{"compound": "TlInSe", "space_group": "No. 12", "method": "r²SCAN", "density of states within about 0.2 eV of the Fermi level [states/eV per atom]": 0.154}
{"compound": "Hf2Ge", "space_group": "No. 140", "system": "+1.5% uniaxial strain along [001], other dimensions held", "method": "GGA-PBEsol", "remark": "doubtful", "density of states within about 0.2 eV of the Fermi level [states/eV per atom]": 0.411}
{"compound": "Cr6InP", "space_group": "No. 200", "system": "on the lattice of Cr6AlP", "method": "MS1", "density of states within about 0.2 eV of the Fermi level [states/eV per atom]": 0.658}
{"compound": "VTaGe", "space_group": "No. 139", "system": "on the lattice of HfTaGe", "method": "r²SCAN", "density of states within about 0.2 eV of the Fermi level [states/eV per atom]": 0.836, "spin polarisation near the Fermi level [%]": 39.26, "largest spin moment on one atom [μB]": 2.176}
{"compound": "AgAuNiSn", "space_group": "P3m1", "system": "at 5 GPa", "method": "GGA-PBEsol", "density of states within about 0.2 eV of the Fermi level [states/eV per atom]": 0.398}
{"compound": "Y2Pt2In", "space_group": "No. 127", "method": "HSE", "remark": "doubtful", "density of states within about 0.2 eV of the Fermi level [states/eV per atom]": 0.399}
{"compound": "TaMoAuAl5", "space_group": "Pmm2", "method": "HSE", "density of states within about 0.2 eV of the Fermi level [states/eV per atom]": 0.231, "shear modulus (Hill average) [GPa]": 95.39, "Young's modulus (Hill average) [GPa]": 236.9, "Poisson's ratio (Hill average)": 0.242, "longitudinal speed of sound in a polycrystal [km/s]": 5.867, "transverse speed of sound in a polycrystal [km/s]": 3.422}
{"compound": "AlB2-type chromium diboride", "space_group": "No. 191", "system": "+2% biaxial strain in the (0001) plane", "experimental value": "unstrained CrB2 (hexagonal C32 (AlB2-type), P6/mmm): ordered moment = 0.5 μB (single crystal, for Cr, neutron scattering)", "method": "vdW-DF2", "remark": "doubtful: it relaxed to a cell whose proportions differ from the given one's by over 8%", "density of states within about 0.2 eV of the Fermi level [states/eV per atom]": 0.765, "mean Fermi velocity [10⁵ m/s]": 2.782, "spin polarisation near the Fermi level [%]": 43.59, "largest spin moment on one atom [μB]": 1.397, "energy relative to the unstrained cell [meV/atom]": 11.00, "mean in-plane stress, positive in tension [GPa]": 10.70}
{"compound": "Ta3Os", "space_group": "No. 223", "method": "BLYP", "density of states within about 0.2 eV of the Fermi level [states/eV per atom]": 0.611}
{"compound": "tantalum trisulphide (TaS3)", "space_group": "No. 63", "method": "r²SCAN+D3(BJ)", "density of states within about 0.2 eV of the Fermi level [states/eV per atom]": 0.214}
{"compound": "HgZr2Mo", "space_group": "No. 123", "method": "PBEsol+SOC", "density of states within about 0.2 eV of the Fermi level [states/eV per atom]": 0.792, "mean Fermi velocity [10⁵ m/s]": 3.556}
{"compound": "Ca2Ir2Pb", "space_group": "No. 71", "system": "on the lattice of Ca2Ir2Al", "method": "DFT-LDA", "density of states within about 0.2 eV of the Fermi level [states/eV per atom]": 0.436}